Calculated properties

* W2Nb (Cmcm, no. 63), -2.4% isotropic strain within the (100) plane: PBEsol+DMFT calculated energy band gap 0.00 eV
* NiAu2 (I4/mmm, no. 139): PET-OMat-S (machine-learned potential) wavenumber of the lowest-lying optical phonon at the Brillouin zone centre (negative if imaginary) 79.88 1/cm
* BaLaIr (P3m1): hybrid DFT (HSE06) mean density of states in a window of roughly ±0.2 eV centred on E_F 0.435 states/eV per atom, mean magnitude of the group velocity on the Fermi surface 4.602 10⁵ m/s, isotropic shear modulus μ (Hill approximation) 8.86 GPa, E_VRH 23.28 GPa, elastic stiffness constant C11 55.44 GPa, elastic stiffness constant C12 20.28 GPa
* GaAlPSb (Pmm2), +3% biaxial strain in the (010) plane: SCAN0 (remark: doubtful) calculated E_g^dir 1.363 eV
* Cd3Hg3S4Se2 (P3m1): r2SCAN+D3(BJ) (remark: doubtful: the gap is so narrow that the bands may be crossed or inverted) calculated E_g^dir 0.141 eV
* Mg4InGaBi2N8 (Pm, no. 6): DFT (r2SCAN) calculated density 5.991 g/cm3, mean NN distance 2.050 Å, lattice constant a 5.506 Å, lattice parameter b 6.829 Å, lattice parameter c 5.984 Å, angle β between the conventional lattice vectors a and c 90.20 deg
* Rb3Li2I5 (Immm, no. 71): DFT-PBEsol incompressibility 14 GPa
* Ru2W3C2N3 (P-6m2, no. 187): MACE-MPA-0 (machine-learned potential) mean atomic volume 9.9 Å³/atom
* ScNbO4 (I41/a): hybrid DFT (HSE06) calculated energy band gap 4.95 eV [experiment: ScNbO4 (monoclinic wolframite-type, P2/c): band gap 4.8 eV (powder, UV-vis diffuse reflectance)]
* Zr6PtZn (Pm-3, no. 200): DFT-PBEsol Poisson's ratio (Hill) 0.356, polycrystalline longitudinal sound velocity 4.514 km/s, isotropic aggregate V_S 2.135 km/s, θ_D from elastic constants 264.8 K
* sodium pentasulfide (C2/m, no. 12): hybrid DFT (HSE06) mean atomic volume 21.1 Å³/atom [experiment: Na2S5 (Pnma): volume 23.19 Å³/atom (diffraction)]
* Pt4GaSi (P4/mmm): WC mean atomic volume 15.8 Å³/atom
* Cs2OsO2F4 (C2/m, no. 12): hybrid DFT (HSE06) calculated energy band gap 3.18 eV
* BaMgTe2 (R-3m, no. 166): DFT (r2SCAN) wavenumber of the lowest-lying optical phonon at the Brillouin zone centre (negative if imaginary) 80.00 1/cm, lattice thermal conductivity (κ_xx + κ_yy + κ_zz)/3 at 300 K 1.262 W m-1 K-1, in-plane (⊥ c) lattice thermal conductivity at 300 K 0.984 W m-1 K-1, c-axis lattice thermal conductivity at 300 K 1.817 W m-1 K-1, orientation-averaged phonon thermal conductivity at 300 K for isotopically pure material 1.269 W m-1 K-1
* thortveitite (scandium disilicate), +3% isotropic strain within the (100) plane: hybrid DFT (HSE06) mean atomic volume 11.9 Å³/atom [experiment: unstrained Sc2Si2O7 (C2/m): volume 11.47 Å³/atom (diffraction)]
* TlPd5As (P4/mmm, no. 123): optB86b-vdW mean density of states in a window of roughly ±0.2 eV centred on E_F 0.162 states/eV per atom